First-principles data

WTiO4 [P21/c], (001) surface, 7.5 Å film by DFT (r2SCAN) (remark: doubtful: it includes the strain energy of another functional's geometry) -> surface formation energy 1.41 J m-2
CaCdC2O6 [P21/c] by DFT (r2SCAN) (remark: doubtful) -> hole effective mass (harmonic mean over directions) 2.855 m₀
TaNbN2 [Imm2], (100) surface, 4.4 Å film by DFT (LDA) -> surface formation energy 3.55 J m-2
Rh (311) surface [Fm3̄m, no. 225], slab thickness = 11.4 Å by DFT-PBEsol -> surface formation energy 2.91 J m-2
CdHg₅S₅Se [P3m1, no. 156], Br_{S} (site 3 of 5), 1 of 15 replaced by DFT-PBEsol -> a 4.229 Å, c-axis length 20.57 Å, mean dopant-site bond length (CN = 4) 2.977 Å, ΔV_atom/V_atom 2.181 %
In2GaAl2Sb5 [R3m], (11-20) surface, 9.0 Å film by PET-OMat-S (machine-learned potential) -> surface formation energy 0.41 J m-2
PbSb4Te7 [P-3m1], neutral Sb vacancy (site 2 of 2), 36-atom cell, from the pure elements by PET-OMAD-S (machine-learned potential) (remark: doubtful: it includes the strain energy of another functional's geometry) -> formation energy E_f 1.50 eV
ZrTiSiGe (010) surface [P2₁/m, no. 11], slab thickness = 7.4 Å by DFT-PBEsol -> electronic density of states near the Fermi level (within about 0.2 eV) 0.651 states/eV per atom
RuTi (110) surface [Pm3̄m, no. 221], slab thickness = 10.7 Å by DFT (LDA) -> computed band gap E_g 0.00 eV [experiment: bulk RuTi (B2, Pm-3m): band gap = 0 eV (a metal, no gap)]
Ga8Se5Te2S, sheet by DFT (r2SCAN) -> ΔE_mix vs. isostructural 2D Ga₈Se₅S₃ and 2D Ga₈Se₅Te₃ 3.676 meV atom⁻¹
Hg₂STe (112̄0) surface [R3m, no. 160], slab thickness = 8.8 Å by DFT (r2SCAN) -> computed direct band gap 0.995 eV
Ti₂N₂O (010) surface [Cmc2₁, no. 36], slab thickness = 6.0 Å by DFT (LDA) (remark: doubtful: it includes the strain energy of another functional's geometry) -> surface formation energy 1.57 J m-2
GeSiO₄ [Cmmm, no. 65], neutral Vac_{O} (next to 2 Ge and 1 Si), relative to the pure elements, supercell of 24 atoms by DFT (r2SCAN) (remark: doubtful: it includes the strain energy of another functional's geometry) -> formation energy E_f 5.21 eV
HfWO₄ (010) surface [Cmmm, no. 65], slab thickness = 6.9 Å by MACE-MPA-0 (machine-learned potential) -> surface formation energy 0.93 J m-2
Hf₃ZrO₈ [Pmm2, no. 25], N_{O} (site 3 of 6), N doping level: 6.25% by DFT-PBEsol -> a 3.573 Å, lattice constant b 7.237 Å, c-axis length 5.131 Å, mean dopant-site bond length (CN = 2) 2.078 Å, ΔV_atom/V_atom 0.611 %
Al5P3Sb2 [I-4m2] by HSEsol -> computed widest gap in the density of states around E_F 1.536 eV, computed occupied-unoccupied gap 1.536 eV
CaFe₂PAs [I4mm, no. 107], neutral Vac_{P}, relative to the pure elements, supercell of 25 atoms by DFT-PBEsol -> formation energy E_f 4.60 eV
TiVO₄ (010) surface [Cmmm, no. 65], slab thickness = 13.0 Å by DFT-PBEsol -> surface formation energy 0.40 J m-2
bcc Tl (111) surface, slab thickness = 12.6 Å by DFT-PBE -> mean nearest-neighbour distance 3.378 Å, height difference between the highest and lowest nuclei in the film 11.03 Å, minimum atomic pair distance r_min 3.351 Å
γ-TiCu (001) surface, slab thickness = 17.5 Å by EAM (force field) -> surface formation energy 1.81 J m-2
Sc₂TiSiO₇ (010) surface [Cm, no. 8], slab thickness = 4.3 Å by PW91 -> ionization potential 5.08 eV
Na₂SeO₄ [Fddd, no. 70] by PBEsol+D3(BJ) (remark: doubtful: it includes the strain energy of another functional's geometry) -> formation energy from the elements -1.46 eV per atom [experiment: formation enthalpy = -254 kcal/mol, or -1.57 eV/atom (298 K)]
YSc2InN4 [R-3m] by DFT-PBEsol -> elastic stiffness coefficient c13 98.19 GPa, elastic stiffness coefficient c33 369.1 GPa, elastic stiffness coefficient c44 105.2 GPa
BaHfO₂ (112̄0) surface [R3m, no. 160], slab thickness = 5.5 Å by DFT-PBEsol -> ionization potential 2.27 eV
Li₃Au [Fm3̄m, no. 225] by DFT (LDA) -> electronic density of states near the Fermi level (within about 0.4 eV) 0.334 states/eV per atom
Ta2Nb3N5 [P-6m2], neutral Nb vacancy (site 2 of 2), 40-atom cell, from the pure elements by vdW-DF2 (remark: doubtful: it includes the strain energy of another functional's geometry) -> formation energy E_f 2.26 eV
Nb₂O₅ [Pbam, no. 55] by hybrid DFT (HSE06) -> computed widest gap in the density of states around E_F 4.011 eV, computed occupied-unoccupied gap 4.011 eV [experiment: Nb2O5 (phase not stated): band gap = 3.4 eV (n-type)]
LaRu₃Si₂ [P6/mmm, no. 191], Sb_{Si}, Sb doping level: 25% by SCAN (remark: doubtful: the average over energy may be far from the value at the Fermi level itself, and can even change the other way) -> electronic density of states near the Fermi level (within about 0.4 eV) 0.763 states/eV per atom
Hf2ZrC3 [Immm], (001) surface, 4.9 Å film by DFT (r2SCAN) -> vacuum work function 3.64 eV
In2B2AlSb5 [C2221] by PET-OMat-S (machine-learned potential) -> speed of sound (shear waves, polycrystal) 2.251 km s⁻¹, Debye temperature Θ_D from the average sound velocity 248.4 K
SrAl₄ [I4/mmm, no. 139], neutral Vac_{Al} (5-fold site), supercell of 25 atoms by LAK -> electronic density of states near the Fermi level (within about 0.4 eV) 0.280 states/eV per atom
bcc Fe (001) surface [Im3̄m, no. 229], slab thickness = 7.1 Å by DFT (r2SCAN) -> computed band gap E_g 0.00 eV [experiment: bulk Fe (Im-3m): band gap = 0 eV (a metal, no gap)]